First-principles data

## Cu2 Si1 Y1 (Cmcm)
r2SCAN results
density: 6.03 g/cm³
energy above competing phases: 60 meV/atom
cohesive energy: 4.64 eV/atom
states at Fermi level: 0.45 per eV per atom

## CuAu-type NaBi, (211)-oriented surface
r²SCAN+rVV10 results
work function: 3.29 eV

## Ag2 Ca1 O4 V1 (P-1), nonmagnetic calculation
r²SCAN+U results
energy of formation: -2.03 eV per atom

## Al4 Co1 Fe3 (R3), nonmagnetic calculation
r2SCAN results
energy of formation: 0.00 eV per atom

## Gd1 In2 O4 (P2_1/m)
r2SCAN results
energy of formation: -2.38 eV per atom

## BaNi2C2 (Cmmm)
r2SCAN results
density: 5.41 g/cm³
cohesive energy: 5.33 eV/atom
states at Fermi level: 0.204 per eV per atom

## Cs4 Ge6 Si2 Sn1 (Cm)
r²SCANh results
volume: 37.7 Å³ per atom

## Al2 C3 Nb5 (R-3m)
r²SCAN+DMFT at 600 K with a fixed double counting results
magnetic ions' share of the states at the poorer edge of the gap by DMFT, taken as 0 if there is no gap or a wide band sets it: 0.00 %

## As1 Fr1 Rb2 (Fm-3m)
HSE06 results
theoretical band gap: 0.92 eV

## Bi1 Nb1 O4 (Cmcm)
r²SCAN+rVV10 results
volume: 13.9 Å³ per atom
experiment: Bi1 Nb1 O4 (P-1): volume = 13.55 Å³/atom (diffraction)

## Be1 Ga1 P3 Si1 (P222)
r²SCAN+rVV10 results
energy of formation: -0.46 eV per atom

## wurtzite-derived ZnSiN2
HSE06 results
theoretical least direct gap: 5.16 eV